DFT results

B5N4Sb (space group I-4) by r2SCAN (remark: without LO-TO splitting) => highest phonon wavenumber at q = 0 (without LO–TO splitting) 1004 cm⁻¹
LuAl2Si2 (space group P-3m1), -1.6% biaxial strain in the (0001) plane by r2SCAN (remark: without LO-TO splitting) => highest phonon wavenumber at q = 0 (without LO–TO splitting) 405 cm⁻¹
Li2CdSiSe4 (space group I-4), -2.4% uniaxial strain along [100] by HSE06 (remark: without LO-TO splitting) => highest phonon wavenumber at q = 0 (without LO–TO splitting) 421 cm⁻¹
BaAgO4 (space group P-1) by HSE06 (remark: without LO-TO splitting) => highest phonon wavenumber at q = 0 (without LO–TO splitting) 1278 cm⁻¹
Al2Se3 (space group Cc), -1% biaxial strain in the (001) plane by PBEsol (remark: without LO-TO splitting) => highest phonon wavenumber at q = 0 (without LO–TO splitting) 419 cm⁻¹
Cs2AgBr (space group P4/mmm) by r2SCAN (remark: without LO-TO splitting) => highest phonon wavenumber at q = 0 (without LO–TO splitting) 74 cm⁻¹
Mg3CdTeS3 (space group R3m), +1% uniaxial strain along [11-20], other dimensions held by r2SCAN (remark: without LO-TO splitting) => highest phonon wavenumber at q = 0 (without LO–TO splitting) 315 cm⁻¹
Ga7P2As5 (space group R3m) by PBEsol (remark: without LO-TO splitting) => highest phonon wavenumber at q = 0 (without LO–TO splitting) 366 cm⁻¹
triclinic CuWO4 by r2SCAN (remark: not the ground state; without LO-TO splitting) => highest phonon wavenumber at q = 0 (without LO–TO splitting) 897 cm⁻¹; vs experiment: highest zone-centre phonon 906 cm⁻¹ (single crystal, Raman scattering)
Ca3Cd2Cu2As4 (space group P-3m1) by PET-MAD-S 1.6+D3(BJ) (machine-learned potential) (remark: without LO-TO splitting) => highest phonon wavenumber at q = 0 (without LO–TO splitting) 234 cm⁻¹
BaIrRhC2 (space group I-4m2) by HSE06 (remark: without LO-TO splitting) => highest phonon wavenumber at q = 0 (without LO–TO splitting) 613 cm⁻¹
Ag2NaInBr4 (space group P2/m) by HSE06 (remark: without LO-TO splitting) => highest phonon wavenumber at q = 0 (without LO–TO splitting) 124 cm⁻¹
MgTa3B8 (space group P6/mmm) by PBEsol (remark: without LO-TO splitting) => highest phonon wavenumber at q = 0 (without LO–TO splitting) 833 cm⁻¹
NbRuSi (space group P-6m2), +2% biaxial strain in the (10-10) plane by rev-vdW-DF2 (remark: without LO-TO splitting) => highest phonon wavenumber at q = 0 (without LO–TO splitting) 368 cm⁻¹
TaPt (space group Cmcm) by LDA (remark: without LO-TO splitting) => highest phonon wavenumber at q = 0 (without LO–TO splitting) 202 cm⁻¹
Rh2ZnAl (space group Fm-3m), +2% uniaxial strain along [001] by r2SCAN (remark: without LO-TO splitting) => highest phonon wavenumber at q = 0 (without LO–TO splitting) 301 cm⁻¹
CdHg2Zn2Se5 (space group I-4m2) by Stillinger-Weber (force field) (remark: without LO-TO splitting) => highest phonon wavenumber at q = 0 (without LO–TO splitting) 318 cm⁻¹
Ta2MoNi (space group P4/mmm) by MACE-MPA-0 (machine-learned potential) (remark: without LO-TO splitting) => highest phonon wavenumber at q = 0 (without LO–TO splitting) 200 cm⁻¹
ZrTaRu2 (space group P4/mmm) by PET-OMat-S (machine-learned potential) (remark: without LO-TO splitting) => highest phonon wavenumber at q = 0 (without LO–TO splitting) 206 cm⁻¹
ZrPtSe2Te2 (space group P3m1), +1.5% uniaxial strain along [11-20] by rVV10 (remark: without LO-TO splitting) => highest phonon wavenumber at q = 0 (without LO–TO splitting) 220 cm⁻¹
Mg2HfS3O (space group Cm) by r2SCAN+D3(BJ) (remark: without LO-TO splitting) => highest phonon wavenumber at q = 0 (without LO–TO splitting) 556 cm⁻¹
BiSbTe2I2 (space group Pm) by r2SCAN+D3(BJ) (remark: without LO-TO splitting) => highest phonon wavenumber at q = 0 (without LO–TO splitting) 169 cm⁻¹
Ba2Zn4Al2SiGe (space group Amm2), -1.5% uniaxial strain along [001] by PBEsol (remark: without LO-TO splitting) => highest phonon wavenumber at q = 0 (without LO–TO splitting) 347 cm⁻¹
Ge3Si2C (space group P3m1) by GFN1-xTB (tight binding) (remark: without LO-TO splitting) => highest phonon wavenumber at q = 0 (without LO–TO splitting) 700 cm⁻¹
Ni3Sn-type Ni3In, +1.5% biaxial strain in the (11-20) plane by PET-OMat-S (machine-learned potential) (remark: without LO-TO splitting) => highest phonon wavenumber at q = 0 (without LO–TO splitting) 253 cm⁻¹
Rb2NaTcO4 (space group I-4) by r2SCAN (remark: without LO-TO splitting) => highest phonon wavenumber at q = 0 (without LO–TO splitting) 805 cm⁻¹
GaAl4AsSb4 (space group R3m), +3% biaxial strain in the (0001) plane, other dimensions held by PET-MAD-S 1.6 (machine-learned potential) (remark: without LO-TO splitting) => highest phonon wavenumber at q = 0 (without LO–TO splitting) 344 cm⁻¹
zinc-blende CdSe (space group F-43m) by PBEsol (remark: without LO-TO splitting) => highest phonon wavenumber at q = 0 (without LO–TO splitting) 168 cm⁻¹; vs experiment: zone-centre TO phonon 169 cm⁻¹ (zincblende, 300 K)
FeNi7 (space group Fm-3m) by PBEsol (remark: without LO-TO splitting) => highest phonon wavenumber at q = 0 (without LO–TO splitting) 312 cm⁻¹
NaBO2 (space group Cmc21), +3% uniaxial strain along [010] by PET-OMat-S+D3(BJ) (machine-learned potential) (remark: doubtful: it relaxed to a cell whose proportions differ from the given one's by over 8%; without LO-TO splitting) => highest phonon wavenumber at q = 0 (without LO–TO splitting) 1428 cm⁻¹
ScIrGa2 (space group Cmcm) by HISS (remark: without LO-TO splitting) => highest phonon wavenumber at q = 0 (without LO–TO splitting) 236 cm⁻¹
GeTe2 (space group Pbcn), +4.5% shear strain between [100] and [001] by r2SCAN (remark: without LO-TO splitting) => highest phonon wavenumber at q = 0 (without LO–TO splitting) 163 cm⁻¹